Simulation summary

Calculations on Sr2AlNbO6 [Fm-3m] with B3LYP yield an electronic permittivity of 4.01.

Measurements on BaF2 (Fm-3m) find an electronic permittivity of 2.15 (fluorite, 298 K). With BLYP, we obtain for cubic BaF2 [Fm-3m] an electronic permittivity of 2.28.

Calculations on Bi12GeO20 [I23] (on the r2SCAN+rVV10 structure) with r²SCAN yield an electronic permittivity of 5.78.

With LDA, we obtain for lithium metagermanate [Cmc2$_{1}$] an electronic permittivity of 3.08.

Calculations on double perovskite Ca$_{2}$AlTaO$_{6}$ with PBE0 yield an electronic permittivity of 3.79.

Measurements on CoTiO3 (R-3) find an electronic permittivity of 5.18 (ilmenite, single crystal, in the basal plane, 300 K, far-infrared reflectivity fit). Calculations on cobalt metatitanate [R-3] with PBE+U yield an electronic permittivity of 6.23.

Measurements on CuGaS2 (I-42d) find an electronic permittivity of 6.15 (298 K). With GGA-PBEsol, we obtain for chalcopyrite CuGaS2 [I-42d] an electronic permittivity of 8.85.

Calculations on Pb5(PO4)3Cl [P63/m] with revPBE yield an electronic permittivity of 4.12.

Calculations on BiMn2O5 [Pbam] (on the r2SCAN+rVV10 structure) with HSE (remark: on the structure from r²SCAN+rVV10) yield an electronic permittivity of 6.38.

With BLYP, we obtain for strontium azide [Fddd] an electronic permittivity of 2.80.

Experimentally, In2O3 (Ia-3) has an electronic permittivity of 4.08 (single crystal). With r2SCAN0, we obtain for bixbyite indium sesquioxide [Ia-3] an electronic permittivity of 3.79.

With PBE0, we obtain for YInO3 [P63cm] an electronic permittivity of 3.77.

In experiments on Bi2S3 (Pnma), the electronic permittivity is 10.9 (orthorhombic). With r2SCAN0, we obtain for bismuthinite (bismuth trisulfide) an electronic permittivity of 9.25.

Calculations on tetragonal strontium molybdate (r2SCAN-D4 optimized structure) with r²SCAN yield an electronic permittivity of 3.48.

Calculations on hexagonal perovskite Ba$_{5}$Ta$_{4}$O$_{15}$ with PBE0 yield an electronic permittivity of 4.15.

With RPBE, we obtain for β-potassium chromate(VI) (remark: it relaxed far from the starting structure) an electronic permittivity of 2.48.

Experimentally, BeTe (F-43m) has an electronic permittivity of 7 (zinc blende, 298 K, infrared reflection). With r2SCAN with independent particles and G0W0's gap, we obtain for B3 beryllium telluride (r2SCAN-optimized structure) an electronic permittivity of 6.21.

In the lab, CdS (P63mc) shows an electronic permittivity of 5.2. Calculations on greenockite (cadmium(II) sulfide) (structure from r2SCAN with the rVV10 vdW correction) with r²SCAN yield an electronic permittivity of 5.39.

With revPBE+D3, we obtain for barium azide [P2$_{1}$/m] an electronic permittivity of 2.97.

As measured, SnSe (Pnma) has an electronic permittivity of 18 (single crystal, along b, 295 K, far-infrared reflectance). With GGA-PBEsol, we obtain for alpha-tin(II) selenide an electronic permittivity of 24.5.

With r2SCAN0, we obtain for montebrasite (LiAl(PO$_{4}$)(OH)) an electronic permittivity of 2.53.

Calculations on ilmenite NiTiO3 [R-3] (on the r2SCAN+D3 structure) with HSE (remark: on the structure from r²SCAN+D3) yield an electronic permittivity of 5.18.

Calculations on rock-salt CaS [Fm-3m] with r2SCAN0 yield an electronic permittivity of 4.22.

Measurements on LiCl (Fm-3m) find an electronic permittivity of 2.7 (table mostly at 300 K). Calculations on rock-salt lithium chloride [Fm-3m] (r2SCAN-optimized structure) with GGA-PBEsol (remark: on the structure from r²SCAN) yield an electronic permittivity of 3.03.

Measurements on AgCl (Fm-3m) find an electronic permittivity of 4.2 (rocksalt). Calculations on chlorargyrite (silver(I) chloride) with GGA-PBEsol yield an electronic permittivity of 5.52.

Calculations on Ba2YTaO6 [Fm-3m] with r2SCAN+D3 yield an electronic permittivity of 4.26.

In the lab, BaS (Fm-3m) shows an electronic permittivity of 4.64 (rock-salt). With r2SCAN+rVV10, we obtain for rock-salt barium sulphide [Fm-3m] an electronic permittivity of 4.41.

With HSE, we obtain for barium manganite [P6$_{3}$mc] (r2SCAN-optimized structure) (remark: on the structure from r²SCAN) an electronic permittivity of 4.54.

As measured, CdCr2Se4 (Fd-3m) has an electronic permittivity of 9 (spinel, 300 K). With HSE, we obtain for spinel cadmium chromium selenide [Fd-3m] (geometry from r2SCAN with Grimme's D3 correction) (remark: on the structure from r²SCAN+D3) an electronic permittivity of 8.74.

With BLYP, we obtain for BiCu$_{3}$O$_{2}$(SeO$_{3}$)$_{2}$Cl [Pmmn] an electronic permittivity of 6.52.

With r2SCAN+U with independent particles and r2SCAN+U's gap, we obtain for spinel cobalt chromite (geometry optimized at the r²SCAN+U level) an electronic permittivity of 5.18.

With revPBE+D3, we obtain for BaFeF$_{4}$ [Cmc2$_{1}$] an electronic permittivity of 2.71.